Sr4SbAsO (space group I4mm) by HSE06 → calculated direct band gap 1.80 eV
silicon(IV) oxide (space group C2/m) by HSE06 → calculated direct band gap 7.35 eV [measured: SiO2 (P42/mnm): optical gap 8.75 eV (single crystal, 290 K, optical absorption threshold)]
InZnAsTe (space group R3m) by HSE06 → calculated direct band gap 1.02 eV, bandgap calculated with spin–orbit coupling (SOC) 0.81 eV
carbonyl azide (space group Pnma) by HSE06 → calculated direct band gap 4.94 eV
Sn2CdMgAs4 (space group I-4) by HSE06 → calculated direct band gap 0.84 eV
Ca5P3H (space group P63/mcm) by HSE06 → calculated direct band gap 1.38 eV
YK3Sb2O6 (space group P-3m1) by HSE06 → calculated direct band gap 4.31 eV
Na2S4O6·2H2O (space group C2) by HSE06 → calculated direct band gap 4.82 eV
davidlloydite (Zn3(AsO4)2·4H2O) by HSE06 → calculated direct band gap 5.27 eV
CdAg2SiO4 (space group I-4) by HSE06 → calculated direct band gap 2.19 eV, calculated density 6.44 g cm⁻³, ΔE vs. competing phases 78 meV atom⁻¹
Y4Ca3O9 (space group R32) by HSE06 → calculated direct band gap 5.39 eV
yttrium oxytelluride (space group I4/mmm) by HSE06 → calculated direct band gap 3.03 eV